Simulation summary

Calculations on ordered In2Si0.5Ge1.5O7 [R-3m] (-2% uniaxial strain along [1-100]) with r²SCAN yield a calculated band gap of 1.80 eV.
Calculations on PbMn2LaO6 [R32] with PBE+U yield a largest spin moment on one atom of 3.700 μB.
With optB88-vdW, we obtain for ordered W0.5Mo0.5S2 [P-6m2] (+1.5% biaxial strain in the (0001) plane) a mean electron mass of 0.66 m_e.
Calculations on TiSi2NbC4 [P3m1] with r²SCAN yield a calculated band gap of 0.00 eV.
With PBE, we obtain for ordered Hf0.25Zr0.75O2 [Pmm2] a lattice constant a of 3.615 Å, a lattice constant b of 7.227 Å, a lattice constant c of 5.267 Å, a density of 7.001 g/cm³, a mean distance to the nearest neighbour of 2.074 Å and a shortest distance from Zr to its first shell of neighbours of 2.075 Å.
Calculations on cubic perovskite CdCsF3 [Pm-3m] with PBEsol (remark: doubtful) yield a hole mass (harmonic mean over directions) of 0.932 m_e.
With PBE, we obtain for TiMgO3 [C2/m] a calculated band gap of 2.73 eV. Experimentally, TiMgO3 (R-3) has a band gap of 3.7 eV (298 K).
With PBEsol, we obtain for Ca2HfMnBi4 [P-4m2] (-0.75% biaxial strain in the (001) plane) a volume of 26.7 Å³/atom.
With r²SCAN, we obtain for Co3MgK4F12 [C2] a net moment of 0.15 μB/atom.
With WC+SOC, we obtain for ordered Na0.5Li0.5Br [P4/mmm] a calculated smallest direct gap of 4.184 eV.
Calculations on O3-CrNaO2 (-1% uniaxial strain along [1-100]) with PBE (remark: not the ground state) yield a largest spin moment on one atom of 2.702 μB.
With PBEsol+D3, we obtain for Ga4B2N3As3 [Cm] (remark: doubtful: it includes the strain energy of another functional's geometry) an energy of formation of -0.01 eV/atom.
With PBE, we obtain for spinel Rh2MgO4 (remark: doubtful) a mean electronic relative permittivity of 7.091 and a long-wavelength refractive index (mean over directions) of 2.663.
With PBE, we obtain for alpha-Al2O3 [R-3c] (remark: without LO-TO splitting) a top optical phonon of 720 cm-1. In the lab, Al2O3 (R-3c) shows a highest zone-centre phonon of 751 cm⁻¹ (corundum, ceramic, Raman backscattering).
Calculations on AgCuIn [I4mm] with MACE-MPA-0 (machine-learned potential) (remark: without LO-TO splitting) yield a top optical phonon of 152 cm-1.
With PBE, we obtain for ordered In0.25Ga0.25Al0.5N [P3m1] (+2% biaxial strain in the (11-20) plane, other dimensions held) a hole mass (harmonic mean over directions) of 0.688 m_e.
With PBE, we obtain for Cd2Cr9Pr [R-3m] (remark: 4f levels left out) a calculated gap between filled and empty bands at the mesh's k-points, which can be wider than the band gap (0 if under 0.1 eV) of 0.00 eV.
With PBEsol, we obtain for Li2InPTe [P4/mmm] a lowest optical phonon at the zone centre (negative if imaginary) of -41.78 cm⁻¹.
With GFN1-xTB (tight binding), we obtain for ordered Sn0.125Si0.875 [P-43m] a shear modulus (Hill average) of 39.72 GPa, a Young's modulus (Hill average) of 103.1 GPa, an elastic constant C11 of 124.7 GPa, an elastic constant C12 of 65.41 GPa and an elastic constant C44 of 48.33 GPa.
Calculations on 4H-SiC (+0.5% biaxial strain in the (0001) plane) with SCAN yield a hole mass (harmonic mean over directions) of 0.583 m_e. As measured, unstrained SiC (4H, P63mc) has a hole mass of 1 m_e (density-of-states).
With r²SCAN, we obtain for trigonal K2GeF6 a calculated smallest direct gap of 6.992 eV.
Calculations on TiW3Al2C2 [P-6m2] with PBE yield a density of states within about 0.4 eV of the Fermi level of 0.530 states/eV per atom.
With rigid-ion Morse (force field), we obtain for rutile SnO2 [P4_2/mnm] (+1.5% biaxial strain in the (110) plane) (remark: without LO-TO splitting) a top optical phonon of 834 cm-1. As measured, unstrained SnO2 (rutile, P42/mnm) has a highest zone-centre phonon of 779.2 cm⁻¹ (powder, Raman).
Calculations on InGaS2 [P-6m2] (at 1 GPa) with PBE+D3(BJ) (remark: without LO-TO splitting) yield a top optical phonon of 337 cm-1.
Calculations on Na6PbO5 [I4mm] with PBE yield a hole mass (harmonic mean over directions) of 3.252 m_e.
Calculations on wurtzite CdSe [P6_3mc] with RPBE+D3 (remark: without LO-TO splitting) yield a top optical phonon of 177 cm-1.
With PBE+D3(BJ), we obtain for SbTaP2I2 [P-6m2] (at 2 GPa) a calculated band gap of 0.00 eV.
With SevenNet-0 (machine-learned potential), we obtain for TaScSr2O6 [P4/mmm] a shear modulus (Hill average) of 82.37 GPa, a Young's modulus (Hill average) of 208.8 GPa, an elastic constant C11 of 312.4 GPa, an elastic constant C12 of 78.14 GPa, an elastic constant C13 of 74.68 GPa and an elastic constant C33 of 269.1 GPa.
Calculations on SnCdO2 [P4mm] with rSCAN yield a calculated smallest direct gap of 1.307 eV.
With r²SCAN, we obtain for Sr4GeBr4 [P-43m] a hole mass (harmonic mean over directions) of 0.500 m_e.
With PBEsol, we obtain for VSe [Fm-3m] (started as rocksalt) (remark: not the ground state) a net moment of 1.36 μB/atom.
Calculations on CoAgSnSb [Pmn21] with LDA yield a net moment of 0.03 μB/atom.